Simulation summary

1. D022 TaPt3 (I4/mmm): SCAN+rVV10 V/N 15.1 A^3/atom; vs experimental value: TaPt3 (Pmmn): volume = 15.39 Å³/atom (diffraction)
2. InGaAl4N4P2 (Cm): DFT (PBEsol) enthalpy of formation -0.53 eV per atom
3. YPtAu2 (I4/mmm): MACE-MPA-0 (machine-learned potential) bulk modulus 127 GPa
4. Y4BiAsO4 (Cmmm): hybrid DFT (HSE06) enthalpy of formation -2.84 eV per atom
5. MgYAu2Cd2 (P-3m1), +1.5% biaxial strain in the (0001) plane, other dimensions held: PET-MAD-S 1.6 (machine-learned potential) E_strain 6.449 meV/atom, mean biaxial stress (tension positive) 3.127 GPa
6. Ag2CdSiSe2S2 (Pc): hybrid DFT (HSE06) calculated energy gap 1.84 eV
7. trigonal MnBaKCsBr₆ (#156): MACE-MPA-0 (machine-learned potential) (remark: doubtful: the cell and its end members may not have kept one structure) excess enthalpy over a mechanical mixture of P3̄m1 Cs₂BaMnBr₆ and P3̄m1 K₂BaMnBr₆ 1.126 meV/atom
8. trigonal ZnMg₂Pd₉ (#164): hybrid DFT (HSE06) DOS within ~0.4 eV of EF 0.633 states/eV per atom, ω_max(Γ) of the simulation cell 248.6 cm-1, excess enthalpy over a mechanical mixture of Pm3̄m Pd₃Zn and Pm3̄m Pd₃Mg 0.934 meV/atom